Calculated properties

rhombohedral perovskite LaAlO3, ε_biax = +0.5% in the (0001) plane
functional: DFT (PBEsol)
lattice parameter along the a axis: 5.386 Å
unit cell dimension c: 13.03 Å
mass density: 6.509 g/cm^3
average nearest-neighbor distance: 2.023 Å
shortest Al–neighbor distance in the first coordination shell: 1.908 Å
first-shell Al bond distance (max.): 1.908 Å
experiment: unstrained LaAlO3 (perovskite, R-3c): a = 3.791 Å (298 K, pseudocubic), density = 6.532 g/cm³ (from unit-cell volume)

NaMgAs [P4/nmm], ε_biax = +1% in the (001) plane
functional: DFT (PBEsol)
lattice parameter along the a axis: 4.420 Å
unit cell dimension c: 7.075 Å
mass density: 2.937 g/cm^3
average nearest-neighbor distance: 2.777 Å
shortest Na–neighbor distance in the first coordination shell: 2.952 Å
first-shell Na bond distance (max.): 3.654 Å
experiment: unstrained NaMgAs (P4/nmm): a = 4.422, c = 7.138 Å (diffraction)